TiTa3SiB (space group Aem2) by r2SCAN => heat of formation -0.59 eV/atom
Ti3AuH3 (space group Pm-3n) by r2SCAN => volume 10.4 Å^3/atom
ordered Ga0.25Al0.75N (space group P3m1) by r2SCAN => volume 10.7 Å^3/atom
rhombohedral K2Sn2O3 (space group R-3m) by r²SCAN+rVV10 => volume 20.7 Å^3/atom [lab value: volume 21.28 Å³/atom (diffraction)]
chalcopyrite CuAlS2 (space group I-42d) by HSE06 => calculated smallest direct gap 3.15 eV, calculated density 3.44 g/cm^3, ΔE vs. competing phases -89 meV atom⁻¹ [lab value: band gap 3.5 eV (chalcopyrite, direct), density 3.47 g/cm³ (chalcopyrite)]
CsSe3Cl (space group P2) by r2SCAN => heat of formation -0.86 eV/atom
HfSnSeS2 (space group Pnma) by r2SCAN => heat of formation -1.25 eV/atom
NaTlF4 (space group I4_1/amd) by HSE06 => calculated energy gap 4.12 eV
K2BaPt2Te4 (space group Immm) by HSE06 => calculated smallest direct gap 1.45 eV
KCu4Te4 (space group Pmma) by r2SCAN => heat of formation -0.31 eV/atom
ordered Cs0.5K0.5AuS2 (space group P4/mbm) by HSE06 => calculated smallest direct gap 2.48 eV
CuBe2BS4 (space group Pmn21) by PBE => calculated density 3.17 g/cm^3, ΔE vs. competing phases 2 meV atom⁻¹, cohesive energy Ec 4.39 eV/atom
Cs5Au2Bi (space group R-3m) by PBE => calculated energy gap 0.00 eV
GdOF (space group R-3m), gap: HSE06, wavelength: 589, thickness: 500 by r²SCAN with independent particles and HSE06's gap, at long wavelengths => n(0) (IPA) 1.82, IPA birefringence Δn(0) in the static limit 0.023 [lab value: GdOF (phase not stated): refractive index 1.8 (at 589 nm)]
C1b MnNiSb by r2SCAN => volume 17.0 Å^3/atom [lab value: volume 17.29 Å³/atom (diffraction)]
Na3GdF6 (space group R-3) by r²SCAN+rVV10 => volume 15.2 Å^3/atom
RbS (space group P6_3/mmc) by HSE06 => calculated energy gap 2.85 eV
RbAu (space group Cmcm) by HSE06 => calculated smallest direct gap 0.29 eV
HfRuP (space group P-62m) by r2SCAN => heat of formation -1.14 eV/atom
Sr3TeS2 (space group P6_3/mmc) by r2SCAN => volume 30.8 Å^3/atom
MnOs (space group Pm-3m) by r2SCAN => volume 13.4 Å^3/atom
K2NaSb (space group P6_3/mmc) by BEEF-vdW => volume 39.6 Å^3/atom
antifluorite Li2Te (space group Fm-3m) by r²SCAN+rVV10 => calculated density 3.45 g/cm^3, ΔE vs. competing phases -243 meV atom⁻¹, cohesive energy Ec 3.09 eV/atom [lab value: density 3.39 g/cm³ (fluorite, X-ray), cohesive energy 2.97 eV per atom (heats of formation)]
Y3RhSi3 (space group C2/m) by r2SCAN => volume 20.2 Å^3/atom